[r2SCAN+rVV10] costibite CoSbS (space group Pmn21): computed band gap = 0.00 eV [experimental value: CoSbS (pararammelsbergite type, Pbca): band gap = 0.5 eV (thermal gap, from data above 600 K, resistivity vs temperature)]
[mBJ] MgPb3S2Se2 (space group Cm): computed band gap = 1.26 eV
[HSE06@PBE] ordered Ge2.5Si0.5N4 (space group R-3m): computed band gap = 3.41 eV
[revTPSS] ordered WS0.75Se1.25 (space group P3m1), -1% biaxial strain in the (0001) plane: computed band gap = 0.90 eV
[revPBE] rock-salt SrSe (space group Fm-3m), +2.4% uniaxial strain along [001], other dimensions held: computed band gap = 2.28 eV [experimental value: unstrained SrSe (NaCl type, Fm-3m): band gap = 3.81 eV (single crystal, 2 K, indirect, X conduction band to Gamma valence band)]
[DFT (PBEsol)] ScAl5N6 (space group C2/m), +2% uniaxial strain along [010], other dimensions held: computed band gap = 2.36 eV
[rev-vdW-DF2] HfVS3Se (space group P3m1): computed band gap = 0.00 eV
[rev-vdW-DF2] Au4N3Br2Cl (space group C2), -3% uniaxial strain along [100]: computed band gap = 0.00 eV
[GW (G0W0@PBEsol)] MgZn2O3 (space group P3m1): computed band gap = 2.75 eV [experimental value: MgZn2O3 (alloy, P63mc): band gap = 3.99 eV (film, optical transmission)]
[DFT (PBEsol)] ordered PbSe0.25Te0.75 (space group R-3m): computed band gap = 0.64 eV
[HSE06@PBE] Mg4GeSiO8 (space group P3m1), +0.8% uniaxial strain along [0001]: computed band gap = 5.85 eV
[rev-vdW-DF2] NbSn3Se8 (space group P-6m2), +2.4% uniaxial strain along [11-20]: computed band gap = 0.00 eV
[DFT-LDA] HfTaMoC3 (space group P-3m1), at 20 GPa: computed band gap = 0.00 eV
[GW (G0W0@PBE)] ordered W0.5Mo0.5SSe (space group P-6m2), -1.2% biaxial strain in the (0001) plane: computed band gap = 1.41 eV [experimental value: W0.5Mo0.5SSe (alloy, P63/mmc): optical gap = 1.74 eV (nanostructure, UV-Vis absorbance)]
[revTPSS] rutile HfO2: computed band gap = 4.09 eV [experimental value: HfO2 (phase not stated): band gap = 5.68 eV (approximate value)]
[DFT-LDA] ordered Hf0.5Ti0.5Si (space group Pmc21), +3% biaxial strain in the (001) plane: computed band gap = 0.00 eV
[HSE06@PBE] ordered Mg0.25Zn0.75O (space group Cm), +3.6% shear strain between [010] and [100]: computed band gap = 3.08 eV [experimental value: Mg0.25Zn0.75O (alloy, wurtzite, P63mc): band gap = 3.8 eV (film, 300 K, optical absorption)]
[MS2] LuTaO4 (space group P21): computed band gap = 3.47 eV
[DFT-LDA] BAlNP (space group R3m): computed band gap = 0.69 eV
[r2SCAN+SOC] ThB6 (space group Pm-3m): computed band gap = 0.00 eV [experimental value: band gap = 0 eV (CaB6 type, a metal, no gap)]
[DFT-LDA] MoGeSi (space group Cmcm), -1% biaxial strain in the (010) plane: computed band gap = 0.00 eV
[DFT (PBE)] CePt2Si2 (space group P4/nmm): computed band gap = 0.00 eV [experimental value: band gap = 0 eV (CaBe2Ge2 type, a metal, no gap)]
[PBE+D3(BJ)] In4Se3S (space group P3m1), +2.4% biaxial strain in the (0001) plane (remark: doubtful: the gap is so narrow that the bands may be crossed or inverted): computed band gap = 0.05 eV
[DFT (PBE)] ordered NiPtGe0.5Si1.5 (space group Pm), -1.6% uniaxial strain along [010]: computed band gap = 0.00 eV